DFT results

LaFeZn₄ in P6₃/mmc was studied in r²SCAN, where its heat of formation equals -0.20 eV/atom. Within HSEsol, LaSbSe in P4/nmm is found to have a heat of formation of -1.75 eV/atom. HfCr₆Be₆ in Immm (NM calculation) was studied in r²SCAN, where its heat of formation equals 0.10 eV/atom. Within r2SCAN+rVV10, YScH₂Br₄ in Pm is found to have a heat of formation of -1.63 eV/atom. In experiments on BiSI (Pnma), the formation enthalpy is -116.3 kJ/mol (powder, 298 K, decomposition pressure measurements). Within r2SCAN+D4, bismuth sulfoiodide in C2/m is found to have a heat of formation of -0.48 eV/atom. Ba₃LaCrTc₃O₁₂ in Pmm2 was studied in r2SCAN+U, where its heat of formation equals -2.65 eV/atom. Within r²SCAN, EuZnBiSb in I4/mmm is found to have a heat of formation of -0.64 eV/atom. In experiments on Tl2Te (C2/c), the formation enthalpy is -92 kJ/mol (298 K). Within r²SCAN, thallium(I) telluride in Immm is found to have a heat of formation of -0.28 eV/atom. FeAsSe in Pmn2₁ was studied in r²SCAN, where its heat of formation equals -0.23 eV/atom. Within GGA-PBE, LaCoAl₄ in Pmma is found to have a heat of formation of -0.51 eV/atom. post-spinel NaRu₂O₄ was studied in r²SCAN, where its heat of formation equals -1.29 eV/atom. Within GGA-PBE, LaUIr2Si6 in P4mm is found to have a heat of formation of -0.70 eV/atom. Within GGA-PBE, Cs₃GdS₆ in R32 is found to have a heat of formation of -1.09 eV/atom. Ag₂CuNbSe₄ in I222 was studied in vdW-DF-cx, where its heat of formation equals -0.35 eV/atom. Cs₃SbS₃ in Cmc2₁ was studied in r2SCAN+rVV10, where its heat of formation equals -1.11 eV/atom. When Li2O (Fm-3m) is measured, the formation enthalpy is -599 kJ/mol (298 K). Within r²SCAN, lithium oxide in P4/nmm is found to have a heat of formation of -1.91 eV/atom. RhPdAl₂ in P4/mmm was studied in r²SCAN, where its heat of formation equals -0.99 eV/atom. CaPdZn in Pnma was studied in r²SCAN, where its heat of formation equals -0.65 eV/atom. Within r²SCAN, Ce₂RhIn₈ in P4/mmm is found to have a heat of formation of -0.57 eV/atom. Mg₃SeO₆ in R3̄ was studied in r²SCAN, where its heat of formation equals -2.12 eV/atom. Within HSEsol, CsCaMg₃P₃ in Pmm2 is found to have a heat of formation of -0.77 eV/atom. Within r2SCAN+rVV10, Mg₃SbAs in Pnma is found to have a heat of formation of -0.62 eV/atom. Within r2SCAN+rVV10, Ba₂LaGaTe₅ in Cmc2₁ is found to have a heat of formation of -1.58 eV/atom. VIrPt₂ in P4/mmm was studied in r²SCAN, where its heat of formation equals -0.47 eV/atom.